Cs₂Mg₃ScF₁₂ in R-3m | HSE06 | calculated band gap: 0.00 eV
Rb₄K₃AgF₈ in R-3m | HSE06 | calculated band gap: 5.32 eV
Hf₂Ni₃Sn₂ in R3m | HSE06 | calculated band gap: 0.00 eV
MnPt₉Al₂ in P4/mmm | r²SCAN | calculated band gap: 0.00 eV
CsAgPbF₆ in P312 | HSE06 | calculated band gap: 3.09 eV
Rb₃NaIr₂O₈ in C2/m | HSE06 | calculated band gap: 1.88 eV
Na₄Cd₃(CO₃)₄(OH)₂ in P2₁/c | HSE06 | calculated band gap: 4.81 eV
Li₂SrSnO₄ in I-42m | HSE06 | calculated band gap: 4.52 eV
CoFe2(PO4)3 in R-3c | HSE06 | calculated band gap: 1.79 eV
UMnB₄ in Pbam | r²SCAN | calculated band gap: 0.00 eV
Sm₃CoAlS₇ in P6₃ | HSE06 (remark: 4f levels left out) | calculated band gap: 1.96 eV
LiMg2AtO6 in R3 | HSE06 | calculated band gap: 2.94 eV
TlCu5V3O13 in P-1 | r2SCAN+U | calculated band gap: 1.72 eV
MgV₂Ir₃Sb₃ in Cc | r²SCAN | calculated band gap: 0.49 eV
AgCd₂AlTe₄ in I-42m | HSE06 | calculated band gap: 1.83 eV
Cs2USBr5 in I4mm | HSE06 | calculated band gap: 2.80 eV
CaSb₂Te₄ in R-3m | r2SCAN+rVV10 | calculated band gap: 0.67 eV
ZnMoO₄ in P2/c | GW (G₀W₀@r2SCAN) | calculated band gap: 3.65 eV [experimental value: band gap = 3.22 eV (wolframite)]
CrTi2V3(PO4)6 in P1 | HSE06 | calculated band gap: 2.90 eV
NaSbTe₂ in R-3m | r2SCAN+rVV10 | calculated band gap: 0.98 eV [experimental value: NaSbTe2 (alloy, Fm-3m): band gap = 0.47 eV]
Ba3SrRh2O9 in P-3m1 | r²SCAN | calculated band gap: 0.00 eV
Sc₂Mn₂Si₂C in I4/mmm | r²SCAN | calculated band gap: 0.00 eV
CsCeCo₂F₈ in R-3 | HSE06 | calculated band gap: 3.99 eV
Tl₄Dy₃TmS₈ in R-3m | HSE06 (remark: 4f levels left out) | calculated band gap: 1.97 eV
Li₂MnBr₅ in Cm | HSE06 | calculated band gap: 1.49 eV
C₂₂H₂₈K₂O₁₄ in P-1 | HSE06 | calculated band gap: 3.95 eV
K₅SnAs₃ in P2₁/c | HSE06 | calculated band gap: 1.30 eV
GaAsO₃ in R3m | r²SCAN | calculated band gap: 3.41 eV
CaMnIn4S8 in R3m | HSE06 | calculated band gap: 0.77 eV
FeBrCl in Cmc2₁ | HSE06 | calculated band gap: 3.04 eV
Li3Zr4F19 in P-1 | HSE06 | calculated band gap: 8.10 eV
La₆C₂O₃N in C2/m | r²SCAN | calculated band gap: 0.00 eV